DFT results

r²SCAN run on CoTaAs2 [P63/mmc, No. 194] finished: volume = 15 Å³ per atom
r²SCAN+U run on SrAcFeTaO6 [Pc] finished: net moment = 0.0 μB per atom
HSE run on CaTcB2O6 [R-3, No. 148] finished: theoretical least direct gap = 3.61 eV
r²SCAN+rVV10 run on Ga2Fe2Te5 [C2, No. 5] finished: density = 5.78 g/cm³, energy above competing phases = 26 meV/atom, cohesive energy = 3.39 eV/atom
r²SCAN run on YNbF6 [C2/m] finished: energy of formation = -3.7 eV per atom
r²SCAN+rVV10 run on As3F [P-3, No. 147] finished: shear modulus = 13 GPa, Young's modulus = 33 GPa
r²SCAN+U+rVV10 run on Ti2SnO4 [Imm2] finished: net moment = 0.0 μB per atom
r²SCAN+rVV10 run on Cu2BeSiTe4 [I-42m] finished: bulk modulus = 62 GPa
r²SCAN+U run on IrTiInO5 [P3m1, No. 156] finished: energy of formation = -1.9 eV per atom
r²SCAN run on AlGaN2 [P3m1, No. 156] finished: bulk modulus = 204 GPa
r²SCAN+U run on CoWO6B [P-3, No. 147] finished: energy of formation = -2.0 eV per atom
PBEsol+DMFT at 600 K with a fixed double counting run on Ru3Mo [P-6m2, No. 187] finished: magnetic ions' share of the states at the poorer edge of the gap by DMFT, taken as 0 if there is no gap or a wide band sets it = 0.00 %
the learned potential PET-MAD, at its own relaxed structure and not DFT's run on Sc2O3 (scandium(III) oxide) [P42/nmc, No. 137] finished: volume in a learned potential, at its own relaxed structure = 12.36 Å³ per atom, formation energy in a learned potential, at its own relaxed structures = -3.699 eV per atom, energy above rivals in a learned potential, at its own relaxed structures = 178 meV per atom [expt.: Sc2O3 (Ia-3): volume 11.92 Å³/atom (diffraction), formation enthalpy -1906.7 kJ/mol (298 K)]
r²SCAN run on Fe5B3(114) [I4/mcm, No. 140] finished: surface energy = 2.7 J/m²
r²SCAN run on TiW2CoB3 [Cmcm] finished: volume = 10 Å³ per atom
r²SCAN run on Ru4FeMnTi2 [P4/mmm, No. 123] finished: shear modulus = 109 GPa, Young's modulus = 281 GPa
r²SCAN run on Nd6Fe2Ga [Immm] finished: energy of formation = -0.1 eV per atom
r²SCAN run on Mo2BaN4 [Cmc21, No. 36], no spin finished: density = 6.44 g/cm³, cohesive energy = 5.24 eV/atom, states at Fermi level = 0.563 per eV per atom
r²SCAN+rVV10 run on Y3CuAs2O2 [P-6m2] finished: energy of formation = -2.3 eV per atom
r²SCAN run on NbHfSi2 [P21/m, No. 11] finished: net moment = 0.0 μB per atom
r²SCAN run on Ti3CrN4 [Pm-3m, No. 221] finished: energy of formation = -1.7 eV per atom
r²SCAN run on Zn4SiN4 [Cmc21, No. 36] finished: energy of formation = -0.3 eV per atom
HSE06+D3 run on NbRuO5 [P21/c, No. 14] finished: theoretical least direct gap = 1.38 eV, density = 5.92 g/cm³
HSE run on HfCdMgLi2O5 [Cm, No. 8] finished: theoretical band gap = 4.4 eV